With LDA, we obtain for a 2D form of NiCuO<sub>4</sub> (ε<sub>biax</sub> = +3% in plane) an average DOS within approximately ±0.2 eV of the Fermi level of 0.697 states/eV per atom and a largest on-site spin moment of 0.000 μB. With PET-MAD-S 1.6 (machine-learned potential), we obtain for In2Ga3AlSb6 (P3m1) a C44 of 20.36 GPa. With GGA-PBEsol, we obtain for RhCuAl2 (P4/mmm) an average DOS within approximately ±0.2 eV of the Fermi level of 0.296 states/eV per atom, an average electron speed at the Fermi level of 7.136 10⁵ m/s, a G<sub>Hill</sub> of 70.46 GPa, an aggregate Young's modulus Y (VRH) of 184.9 GPa, a C11 of 223.4 GPa and a C12 of 131.5 GPa. Calculations on Mg<sub>5</sub>CdTe<sub>6</sub> (C2) with LDA yield a Debye temperature Θ<sub>D</sub> from the average sound velocity of 250.5 K. With GGA-PBEsol, we obtain for Ti3V3Al2C4 (P3m1) a ΔE<sub>f</sub> of -0.72 eV per atom. With MACE-MPA-0 (machine-learned potential), we obtain for β-manganese pyrovanadate (+2.4% [010] uniaxial strain, lateral dimensions fixed) a ΔE vs. the undeformed cell of 3.775 meV atom⁻¹ and an applied uniaxial stress (σ > 0 for tension) of 3.675 GPa. With r²SCAN, we obtain for Mg4As2O9 (P-3) (at 4 GPa) (remark: doubtful) a harmonic average of the effective mass of holes over crystal directions of 2.389 m0. Calculations on mercury(I) tellurite (Hg<sub>2</sub>TeO<sub>3</sub>) (Pma2) with r²SCAN+D3(BJ) yield a cell parameter a of 11.28 Å, a lattice parameter b of 5.875 Å, a density ρ of 8.122 g/cm³ and a mean NN distance of 1.988 Å. Experimentally, it has a = 10.576, b = 5.958, c = 3.749 Å (diffraction, on the paper's own axes) and a density of 8.108 g/cm³ (magnolite, calculated from X-ray cell). Calculations on Zn<sub>3</sub>LaSi<sub>2</sub> (P6/mmm) with GGA-PBE yield a density ρ of 5.861 g/cm³, a mean NN distance of 2.702 Å, a cell parameter a of 5.626 Å, a c-axis lattice parameter of 4.044 Å and an average Zn-site bond length (4 nearest neighbors) of 2.593 Å. Calculations on Mn<sub>6</sub>ScGe<sub>6</sub> (P6/mmm) with r²SCAN (remark: doubtful: it includes the strain energy of another functional's geometry) yield a ΔE<sub>f</sub> of -0.30 eV per atom. Calculations on antiperovskite SnSr<sub>3</sub>O (Pm-3m) with optB86b-vdW yield a bulk modulus of 49 GPa. With GGA-PBE, we obtain for Pt<sub>3</sub>MgN<sub>3</sub>F<sub>3</sub> (Pm) ((001) in-plane biaxial strain of -1%) a V/N of 13.7 Å³/atom. Calculations on TlCu<sub>2</sub>Te<sub>2</sub> (I4/mmm) ((001) in-plane biaxial strain of +1%) with LDA yield an average DOS within approximately ±0.2 eV of the Fermi level of 0.364 states/eV per atom. With PET-MAD-S 1.6 (machine-learned potential), we obtain for PdPt<sub>3</sub>Ge<sub>2</sub>Si<sub>2</sub> (Pm) (uniaxial [001] strain of +0.8%) a V/N of 15.8 Å³/atom. Calculations on Ca3Al (Fm-3m) with LDA yield a frequency of the lowest Γ-point optical mode (negative values denote imaginary frequencies) of 125.3 1/cm. Calculations on α-magnesium bismuthide (P-3m1) with r²SCAN yield a V/N of 27.8 Å³/atom. With TPSS, we obtain for NbTaP<sub>2</sub>O<sub>10</sub> (Pm) (remark: doubtful) a conduction-band effective mass of 8.23 m0. With TASK, we obtain for Mo<sub>3</sub>WTe<sub>8</sub> (Pmm2) (ε<sub>biax</sub> = +1.6% in the (010) plane, all other strains zero) a calculated direct band gap of 0.994 eV. Calculations on Cr5Te8 (P-3m1) (at 2 GPa) with LDA yield an average DOS within approximately ±0.4 eV of the Fermi level of 0.520 states/eV per atom, a spin polarization near the Fermi level of 53.69 % and a largest on-site spin moment of 2.827 μB. With LDA, we obtain for MoVTe2Se2 (P3m1) (+1% biaxial strain in the (0001) plane) a V/N of 22.0 Å³/atom. With Tersoff (force field), we obtain for Ge<sub>5</sub>Si<sub>3</sub> (P3m1) (uniaxial [1-100] strain of +1.6%) a ΔE vs. the undeformed cell of 2.469 meV atom⁻¹ and an applied uniaxial stress (σ > 0 for tension) of 2.289 GPa. Calculations on HfTa2NbO8 (Imm2) with r²SCAN yield a cell parameter a of 6.804 Å, a lattice parameter b of 6.939 Å, a c-axis lattice parameter of 6.088 Å, a density ρ of 8.796 g/cm³, a mean NN distance of 2.014 Å and a shortest Nb–X distance (X in the first shell) of 2.014 Å. With revTPSS, we obtain for Ru<sub>2</sub>NbTi (P4/mmm) ((001) in-plane biaxial strain of -1%) an average DOS within approximately ±0.2 eV of the Fermi level of 0.832 states/eV per atom and an average electron speed at the Fermi level of 3.665 10⁵ m/s. Calculations on GaY<sub>2</sub>BN<sub>4</sub> (P3m1) (under 3 GPa) with HSE06@PBE yield a calculated direct band gap of 2.026 eV. With r²SCAN, we obtain for KCNSe (Pbcm) (remark: doubtful) a harmonic average of the effective mass of holes over crystal directions of 1.411 m0. Calculations on HfTiO4 (C2/m) with PET-OMAD-S (machine-learned potential) yield a V/N of 12.6 Å³/atom. Calculations on vacancy-ordered double perovskite cesium hexachlorostannate(IV) (under 1 GPa) with GGA-PBEsol yield a calculated direct band gap of 2.460 eV. In experiments on Cs2SnCl6 (vacancy-ordered double perovskite, Fm-3m) at ambient pressure, the band gap is 3.9 eV. Calculations on Pt<sub>3</sub>PdGeSi<sub>3</sub> (Pm) (at the lattice parameters of PdNi<sub>3</sub>GeSi<sub>3</sub>) with rev-vdW-DF2 yield an average DOS within approximately ±0.2 eV of the Fermi level of 0.220 states/eV per atom. With PBEsol+D3(BJ), we obtain for delafossite copper indium oxide a V/N of 13.3 Å³/atom. Experimentally, it has a volume of 13.60 Å³/atom (diffraction). With GGA-PBE, we obtain for MnCr<sub>11</sub>AsP<sub>6</sub> (Pm) a V/N of 12.1 Å³/atom. Calculations on Cu<sub>3</sub>Rh (Cmmm) ((001) in-plane biaxial strain of -1.5%) with GGA-PBEsol yield a cell parameter a of 5.129 Å, a lattice parameter b of 7.033 Å, a c-axis lattice parameter of 2.634 Å, a density ρ of 10.26 g/cm³, a mean NN distance of 2.544 Å and a shortest Rh–X distance (X in the first shell) of 2.544 Å. Calculations on TiTaMoCo9 (P4mm) with GGA-PBE yield an average DOS within approximately ±0.4 eV of the Fermi level of 1.004 states/eV per atom.